Computed values

Calculations on 2H-WTe$_2$ with DFT (LDA) yield a Voigt–Reuss–Hill shear modulus of 40.93 GPa, a Young's modulus E in the Hill approximation of 96.71 GPa, an elastic modulus C$_{11}$ of 146.2 GPa, an elastic modulus C$_{12}$ of 26.30 GPa and an elastic modulus C$_{13}$ of 19.06 GPa. When WTe2 (Pmn21) is measured, the Young's modulus is 149.1 GPa (monolayer).
Calculations on an ultrathin sheet of Cl2 Fe1 Ga1 O2 with rSCAN yield a largest local magnetic moment (spin contribution) of 3.941 μB.
With DFT-PBE, we obtain for Dy2NiGa12 (P4/nbm) a heat of formation of -0.36 eV atom⁻¹.
Calculations on Cd1 Mg1 O8 Si2 Zn2 (C2, monoclinic) ((010) in-plane biaxial strain of -1%) with PBE0@PBE yield a calculated E$_g$ of 5.15 eV.
With SevenNet-l3i5 (machine-learned potential), we obtain for fluorite-type CoSi2 (Fm-3m) (remark: without LO-TO splitting) a highest optical phonon frequency at Γ of 300 cm-1.
With SevenNet-0 (machine-learned potential), we obtain for PtPd5Si3 (Amm2) (+1.5% uniaxial strain along [001]) a mean atomic volume of 14.7 Å3/atom.
Calculations on In1 Li1 S2 (Pmmm, orthorhombic) with DFT-PBEsol yield a heat of formation of -0.60 eV atom⁻¹.
Calculations on Co3 Fe4 Ni1 (Cmmm, orthorhombic) (ε_[010] = +0.75%, uniaxial) with DFT-PBE yield a length of lattice vector a of 5.652 Å, a b-axis length of 11.35 Å, a c-axis length of 2.868 Å, a mass per unit volume of 8.281 g/cm^3, a mean nearest-neighbor separation of 2.458 Å and a minimum distance from Ni to its nearest neighbors of 2.476 Å.
With GLLB-SC, we obtain for O9 Sn2 Sr1 Ti3 (Cmmm, orthorhombic) (under 4 GPa pressure) a calculated E$_g$ of 2.26 eV.
With PET-MAD-S 1.6 (machine-learned potential), we obtain for C1 Ge2 Sn3 (Cm, monoclinic) a mean atomic volume of 24.0 Å3/atom.
With DFT-PBEsol, we obtain for Ga1 In2 N4 Sc1 (Cm, monoclinic) ((001) in-plane biaxial strain of -1.5%) an energy relative to the unstrained structure of 4.704 meV atom⁻¹ and an average in-plane stress (tensile positive) of -3.491 GPa.
Calculations on AlIn3P4 (P-43m) with GW (G0W0 from PBE) yield a calculated minimum direct band gap of 1.997 eV. Experiment gives AlIn3P4 (alloy, P63mc) a band gap of 2.05 eV (nanostructure, 300 K, cathodoluminescence).
With WC, we obtain for LaB6 (Pm-3m) a heat of formation of -0.56 eV atom⁻¹. Experimentally, it has a formation enthalpy of -400.4 kJ/mol (298 K, solution calorimetry in Pt).
With MACE-MPA-0 (machine-learned potential), we obtain for SnGe7 (P-43m) a heat of formation of 0.03 eV atom⁻¹.
Calculations on wurtzite InAs (P6$_3$mc, hexagonal) with DFT (LDA) yield a bulk modulus K of 61 GPa. When InAs (F-43m) is measured, the bulk modulus is 57.9 GPa (from measured elastic constants).
Calculations on Ir1 Li2 S3 (C2/m, monoclinic) with DFT-PBE (remark: doubtful: it relaxed to a cell whose proportions differ from the given one's by over 8%) yield a lowest Γ-point phonon frequency excluding acoustic modes (imaginary reported as negative) of -61.36 cm-1.